Crystal & Symmetry & Case & Method & Remark & Result & expt. \\
\hline
LaNbO4 & I4_1/amd, tetragonal & - & SCAN & doubtful & reciprocal of the direction-averaged inverse hole effective mass 1.749 m_e & - \\
C6H6AlIO2 & P-1, triclinic & at 1 GPa & r²SCANh & - & computed Eg^dir 3.935 eV & - \\
CsN2Sb & Fd-3m, cubic & - & evGW0@r²SCAN & - & computed band-gap energy 1.69 eV & - \\
BeO & P4_2/mnm, tetragonal & (100)-plane biaxial strain: +3%, cell clamped out of plane & r²SCAN & - & computed Eg^dir 7.504 eV & unstrained BeO (P63mc): band gap = 10.5 eV \\
Ti2AuNiCu2In2 & P-4m2 & on the lattice of Zr2AuNiCu2In2 & HSE06 & - & density of states N(E) averaged over approximately EF ± 0.2 eV 0.260 states/eV per atom & - \\
Co3Cu6TiZr2 & Fmmm, orthorhombic & +1.6% isotropic strain within the (001) plane & PET-OMat-S (machine-learned potential) & - & elastic strain energy 4.555 meV atom⁻¹; mean in-plane stress σ∥ (positive = tensile) 3.446 GPa & - \\
CuF4La & P4/mmm, tetragonal & - & WC & doubtful & reciprocal of the direction-averaged inverse hole effective mass 8.677 m_e & - \\
ErV2 & P6/mmm, hexagonal & - & r²SCAN & doubtful & density of states N(E) averaged over approximately EF ± 0.2 eV 1.049 states/eV per atom & - \\
MnCoGe & P63/mmc & - & HSE06 & doubtful: it includes the strain energy of another functional's geometry & heat of formation -0.05 eV/atom & - \\
Hf3O8Ti & Pm-3m, cubic & - & evGW0@r²SCAN & - & computed band-gap energy 3.45 eV & - \\
AuBi2Zr6 & P-62m, hexagonal & - & vdW-DF-cx & - & density of states N(E) averaged over approximately EF ± 0.2 eV 0.679 states/eV per atom & - \\
HfN4Zr3 & C2/m, monoclinic & -1.5% axial strain in the [100] direction & vdW-DF2 & - & density of states N(E) averaged over approximately EF ± 0.2 eV 0.353 states/eV per atom; elastic strain energy 2.627 meV atom⁻¹; uniaxial normal stress (compression negative) -4.250 GPa & - \\
Cu2CdSnSe4 & Pmm2 & +3% shear strain between [001] and [010] & r²SCAN & - & density of states N(E) averaged over approximately EF ± 0.2 eV 0.065 states/eV per atom; elastic strain energy 1.989 meV atom⁻¹; shear stress 0.866 GPa & - \\
BrCClY2 & Cm, monoclinic & Cm atomic arrangement & r²SCAN+D3(BJ) & doubtful & CBM effective mass 0.56 m_e & - \\
Al2O5Si & Cmcm, orthorhombic & - & GGA-PBEsol & - & crystal density 3.622 g/cm3; mean nearest-neighbour (NN) spacing 1.782 Å; a 3.551 Å; b-axis lattice constant 9.206 Å; c 9.089 Å; mean bond length between the Si site and its 6 nearest neighbours 1.805 Å & Al2O5Si (β): density = 3.25 g/cm³ \\
wolframite NiO4W & - & +3% axial strain in the [010] direction & r²SCAN & - & cell volume per atom 10.8 Å^3/atom & unstrained NiO4W (P2/c): volume = 10.65 Å³/atom (diffraction) \\
HgZn5Te6 & P3m1 & - & GLLB-SC & - & reciprocal of the direction-averaged inverse hole effective mass 0.234 m_e & - \\
TiCo4Al3 & I4/mmm & at 3 GPa & MGGAC & - & magnetization M 0.17 μB/atom & - \\
NbS6W2 & Cm, monoclinic & - & r²SCAN+rVV10 & - & crystal density 6.537 g/cm3; mean nearest-neighbour (NN) spacing 2.412 Å; a 12.32 Å; b-axis lattice constant 3.235 Å; c 9.641 Å; β (conventional cell) 120.3 deg & - \\
C10H8Br2F2Sb2Pt & P-1 & - & rVV10 & - & modulus of rigidity (Hill average) 6.10 GPa; Hill Young's modulus EH 16.33 GPa; VRH Poisson's ratio 0.339 & - \\
Si & C2/m, monoclinic & +3.6% isotropic strain within the (010) plane & LDA & without LO-TO splitting & highest-frequency Γ mode without LO–TO splitting 506 cm-1 & unstrained Si (diamond, Fd-3m): highest zone-centre phonon = 15.56 THz, or 519 cm⁻¹ (Raman spectroscopy) \\
fcc Fe & Fm-3m & -1.5% uniaxial strain along [110] & GGA-PBEsol & - & computed band-gap energy 0.00 eV & unstrained Fe (gamma, Fm-3m): band gap = 0 eV (metallic, no gap) \\
Al5FeTi4 & P4/mmm, tetragonal & - & PBEsol+DMFT & - & maximum long-time d-shell magnetic moment in the paramagnetic phase 0.337 Bohr magnetons; highest instantaneous on-site magnetic moment of the d electrons 1.669 Bohr magnetons; mass enhancement factor 1.342 & - \\
NbPt3Se6Te2 & P3m1 & - & LDA & - & density of states N(E) averaged over approximately EF ± 0.4 eV 0.428 states/eV per atom & - \\
chalcopyrite P2SnZn & - & - & HSE06 & - & computed Eg^dir 1.727 eV; median optical excitation energy 5.038 eV & band gap = 1.45 eV (chalcopyrite, 300 K, direct, undoped) \\
InFeB2O6 & R-3 & spins parallel & GGA-PBEsol & - & cell volume per atom 9.7 Å^3/atom & - \\
GeNi4Si3 & P4mm, tetragonal & - & MACE-MPA-0 (machine-learned potential) & - & wavenumber of the lowest-lying optical phonon at the Brillouin zone centre (negative if imaginary) 21.69 cm-1 & - \\
Co2O4PtSi & Fmm2, orthorhombic & - & r²SCAN & - & cell volume per atom 12.0 Å^3/atom & - \\
Au3Ag2Zn & Cmmm & -0.5% uniaxial strain along [100] & GGA-PBEsol & - & density of states N(E) averaged over approximately EF ± 0.4 eV 0.275 states/eV per atom; elastic strain energy 0.032 meV atom⁻¹; uniaxial normal stress (compression negative) -0.205 GPa & - \\
Ge5Si2 & R3m, rhombohedral & at 1.5 GPa & GFN1-xTB (tight binding) & - & computed band-gap energy 0.20 eV & - \\
Al4AsSb3 & R3m, rhombohedral & - & r²SCAN & - & cell volume per atom 27.8 Å^3/atom & - \\
BaAu2 & P6/mmm & - & PET-OMAD-S (machine-learned potential) & - & B0 50 GPa & - \\